First-principles data

BC8 Ge; r2SCAN meta-GGA; a-axis length 6.965 Å; vs experiment: a = 6.932 Å
L21 TiFe2Sn, Nb_{Ti} center, 12.5% Nb substitution; DFT (PBEsol); a-axis length 5.972 Å; ⟨d⟩ from the doped site to its 8 NNs 2.586 Å; relative change in volume per atom 0.700 %
Ti2GaC MAX phase; DFT (PBEsol); a-axis length 3.044 Å; lattice parameter c 13.29 Å; vs experiment: a = 3.07, c = 13.52 Å (MAX phase)
Cd2SeTe (R3m), Sb substituting for Te, under -1.2% of biaxial strain in the (0001) plane ({111} on the underlying cubic axes), 1 in 7; DFT (PBE); a-axis length 4.479 Å; lattice parameter c 22.50 Å; ⟨d⟩ from the doped site to its 4 NNs 2.767 Å; relative change in volume per atom 0.409 %